{"compound": "WMo3N2", "space_group": "Imm2", "system": "+3% biaxial strain in the (001) plane", "method": "PBEsol", "mean atomic volume [Å³/atom]": 12.1}
{"compound": "In4PAs3", "space_group": "Pmm2", "method": "PBE", "remark": "without LO-TO splitting", "highest-frequency Γ mode without LO–TO splitting [cm⁻¹]": 288}
{"compound": "NbWS4", "space_group": "Cm", "system": "-2.4% biaxial strain in the (100) plane", "method": "GFN1-xTB (tight binding)", "DOS near E_F (about ±0.2 eV) [states/eV per atom]": 0.641, "strain energy per atom [meV atom⁻¹]": 11.48, "mean in-plane normal stress in the tension-positive convention [GPa]": -5.096}
{"compound": "wurtzite InP", "space_group": "P63mc", "experiment": "InP (F-43m): bulk modulus 71 GPa (from measured elastic constants)", "method": "PBE", "incompressibility [GPa]": 60}
{"compound": "W2SSe3", "space_group": "P3m1", "method": "PBEsol", "remark": "doubtful: it includes the strain energy of another functional's geometry", "formation energy [eV atom⁻¹]": -0.68}
{"compound": "MoSn2S6", "space_group": "C2/m", "system": "+1% uniaxial strain along [100]", "method": "optB88-vdW", "DOS near E_F (about ±0.2 eV) [states/eV per atom]": 0.464, "spin polarisation in the vicinity of the Fermi level [%]": 36.33, "largest on-site spin moment [Bohr magnetons]": 0.478}
{"compound": "L10 AuCu", "space_group": "P4/mmm", "system": "-2% biaxial strain in the (001) plane", "method": "PET-OMat-S (machine-learned potential)", "remark": "without LO-TO splitting", "highest-frequency Γ mode without LO–TO splitting [cm⁻¹]": 191}
{"compound": "L12 YPt3", "space_group": "Pm-3m", "method": "PBEsol", "DOS near E_F (about ±0.2 eV) [states/eV per atom]": 0.665, "mean Fermi speed [10⁵ m/s]": 4.134, "directionally averaged bare plasma frequency [eV]": 5.007, "orientationally averaged ρλ figure of merit [10⁻¹⁶ Ω m²]": 9.988}
{"compound": "CaFe2P2", "space_group": "I4/mmm", "system": "on the lattice of BaFe2P2", "method": "PBEsol", "DOS near E_F (about ±0.2 eV) [states/eV per atom]": 0.595, "directionally averaged bare plasma frequency [eV]": 3.083, "Drude ħω_p (ab-plane component) [eV]": 3.418, "c-axis Drude plasma frequency [eV]": 2.269, "orientationally averaged ρλ figure of merit [10⁻¹⁶ Ω m²]": 18.08, "ρλ perpendicular to the c-axis [10⁻¹⁶ Ω m²]": 14.89}
{"compound": "Li2Cd2NP", "space_group": "R3m", "method": "PBEsol", "mean atomic volume [Å³/atom]": 15.4}
{"compound": "CaF2-type CrO2", "method": "PBE", "largest on-site spin moment [Bohr magnetons]": 2.393}
{"compound": "GdCu9Sn4", "space_group": "I4/mcm", "method": "PBE+U", "formation energy [eV atom⁻¹]": -0.12}
{"compound": "ZnGaAlSe4", "space_group": "I-4", "method": "LDA", "formation energy [eV atom⁻¹]": -0.73}
{"compound": "Cd3CSe", "space_group": "Pmmm", "system": "on the lattice of Cd3CTe", "method": "LDA", "DOS near E_F (about ±0.2 eV) [states/eV per atom]": 0.233}
{"compound": "WNb2ReS8", "space_group": "Pmm2", "system": "-1% biaxial strain in the (001) plane", "method": "r2SCAN+D3(BJ)", "d_max from W to its first coordination shell [angstrom]": 2.406, "strain perpendicular to the (001) plane [%]": 0.293}
{"compound": "Pd2Ni2GeSi3", "space_group": "Pm", "system": "+2% biaxial strain in the (001) plane", "method": "SevenNet-l3i5 (machine-learned potential)", "mean atomic volume [Å³/atom]": 14.2}